We ran HISS on Mg3Be2Se4Te (R3m) and found that its computed electronic band gap is 2.42 eV.
When Zn4Sn4Te3Se5 (No. 35) (Cmm2 order with 42% unlike pairs) is calculated with rev-vdW-DF2, the N(E) within ~0.4 eV of EF is 0.137 states/eV per atom.
When GaFeMn (No. 62) is calculated with GGA-PBEsol, the net spin moment is 1.67 μB per atom.
When FeCo3Ni4 (Immm) (-0.8% biaxial strain in the (100) plane) is calculated with GGA-PBEsol, the net spin moment is 1.23 μB per atom.
We ran GGA-PBEsol on RuCaSrBaO6 (No. 216) (remark: not the ground state) and found that its average volume per atom is 13.9 Å^3/atom.
We ran r²SCAN on C16H16N2O4 (P-1) and found that its computed electronic band gap is 3.53 eV.
When Zn6CdS7 (No. 160) is calculated with GGA-PBEsol, the electron band mass is 0.16 m_0.
We ran GW (G0W0 from HSE06) on InAlAgLiS4 (No. 82) (+1.5% shear strain between [001] and [100]) and found that its computed minimum direct band gap is 3.641 eV.
We ran GGA-PBEsol on GaZnCu6 (No. 187) and found that its N(E) within ~0.2 eV of EF is 0.317 states/eV per atom.
When YCd2SrTe4 (No. 74) (Imma order with 62% unlike pairs) is calculated with HSE, the N(E) within ~0.4 eV of EF is 0.374 states/eV per atom.
When Y2IrPd3 (R-3m) is calculated with r²SCAN, the formation energy is -0.79 eV atom⁻¹.
We ran r²SCAN on RhCdH6 (No. 148) and found that its density is 5.422 g/cm3, its mean nearest-neighbor separation is 1.692 Å, its a is 4.794 Å, its unit-cell edge length c is 10.22 Å and its average distance from the H site to its first coordination shell is 1.644 Å.
We ran SevenNet-0 (machine-learned potential) on potassium uranate (No. 139) and found that its average volume per atom is 18.2 Å^3/atom. Measurements on it find a volume of 17.62 Å³/atom (diffraction).
When NaAlSiSe4 (I-4) is calculated with SevenNet-0 (machine-learned potential), the average volume per atom is 27.0 Å^3/atom.
When Mo2VHfN4 (No. 156) is calculated with PET-MAD-S 1.6 (machine-learned potential), the average volume per atom is 10.2 Å^3/atom.
When PdAg3PtNb (No. 1) is calculated with HSE, the N(E) within ~0.4 eV of EF is 0.483 states/eV per atom.